First-principles data

2H-germanium ((0001) in-plane biaxial strain of +1.5%, no out-of-plane cell relaxation) was studied in r2SCAN, where its minimum optical phonon frequency ω_min at the Γ point (imaginary modes negative) equals 58.29 cm^-1.

Within MS2, GeSi2N4 (space group Pm) (+2% biaxial strain in the (001) plane) is found to have an electron effective mass of 0.35 m₀.

La5Si3 (space group P63/mcm, No. 193) was studied in PBEsol, where its mass density equals 5.670 g/cm³, its mean NN distance equals 3.087 Å, its cell parameter a equals 8.861 Å, its unit-cell edge length c equals 6.708 Å and its average of the 11 shortest interatomic distances from the Si site equals 3.359 Å. Measurements on La5Si3 (I4/mcm) find a density of 5.828 g/cm³ (X-ray).

Within LDA, Co4Al3Si (space group R3, No. 146) (+0.8% equibiaxial strain in (0001)) is found to have a D(E) averaged from about 0.2 eV below to about 0.2 eV above EF of 0.862 states/eV per atom, a spin polarisation of the electronic states near the Fermi level of -12.94 % and a maximum local spin moment of 0.464 μB.

Within TPSS, TiNi3Si3Ge (space group Pm, No. 6) is found to have a theoretical energy gap of 0.00 eV.

Within PET-MAD-S 1.6 (machine-learned potential), ordered GaAs0.2Sb0.8 (space group R3m, No. 160) (+1% equibiaxial strain in (10-10)) is found to have a volume of 28.1 Å^3/atom.

Within HSE06@PBE, layered hexagonal aluminium nitride (space group P63/mmc, No. 194) (under 10 GPa pressure) is found to have a theoretical minimum vertical band gap of 5.086 eV. When AlN (F-43m) is measured, the smallest direct gap is 5.93 eV (film, spectroscopic ellipsometry).

HfMoN2 (space group P-6m2, No. 187) was studied in WC, where its D(E) averaged from about 0.2 eV below to about 0.2 eV above EF equals 0.631 states/eV per atom and its Fermi-surface average of vF equals 2.843 10⁵ m/s.

Within PBE, Fe3NiAs4 (space group Pm, No. 6) (with the lattice vectors of Fe3NiP4) is found to have a theoretical energy gap of 0.00 eV.

Within PBE, Mn3AgN (space group P-4m2, No. 115) (-0.5% equibiaxial strain in (001)) is found to have a net spin moment of 0.00 μ_B/atom.

Within MACE-MPA-0 (machine-learned potential), a free-standing 2D crystal of HfSnS2Se2 (uniaxial strain εyy = +3%, y in-plane and ⊥ shortest lattice vector) is found to have an E(ε) − E(0) of 5.559 meV atom⁻¹ and an in-plane uniaxial stress (+ tensile, − compressive) of 1.383 N/m.

Mo3NiC3 (space group Cmcm) was studied in PBE, where its cell parameter a equals 2.881 Å, its b equals 9.747 Å and its unit-cell edge length c equals 10.41 Å.